First-principles data

DFT-PBEsol run on M-type LuTaO4 (C2/c) finished: cell volume per atom = 11.7 A^3/atom [observed: LuTaO4 (P2/c): volume = 11.92 Å³/atom (diffraction)]
DFT (LDA) run on Ti3GaC (Pm-3m) finished: D(E) averaged from about 0.2 eV below to about 0.2 eV above EF = 0.627 states/eV per atom
mBJ run on BaSrCdAs2 (Cmc21) finished: calculated Eg^dir = 1.349 eV
DFT-PBEsol run on Ga₅Al₂P₃Sb₄ (R3m), at 4.5 GPa finished: cell volume per atom = 23.4 A^3/atom
DFT-PBEsol run on NbRuIrCo (Pmmm) finished: ΔHf = -0.33 eV per atom
DFT-PBEsol run on Pb₂ZnS₃ (Immm) finished: lowest Γ-point phonon frequency excluding acoustic modes (imaginary reported as negative) = -126.6 cm^-1
MACE-MPA-0 (machine-learned potential) run on Cd₃SbBr₃ (Pm) finished: ΔHf = -0.66 eV per atom
mBJ run on BaCaAs2 (P-6m2), +2% uniaxial strain along [1-100], other dimensions held finished: calculated band gap = 0.65 eV
WC run on Y2ZrN3 (C2/m) finished: calculated band gap = 0.00 eV
optB86b-vdW run on Pt₃Al (Pm-3m), (110) biaxial strain, ε = +1.6% finished: cell volume per atom = 15.1 A^3/atom
PET-MAD-S 1.6 (machine-learned potential) run on Rh₇Ga (Fm-3m), +2.4% strain along the [001] axis, no transverse cell relaxation finished: strain energy per atom = 8.047 meV atom⁻¹, uniaxial stress (tension positive) = 7.682 GPa
SevenNet-l3i5 (machine-learned potential) run on MgAg₂SnTe₄ (I-42m) finished: ΔHf = -0.34 eV per atom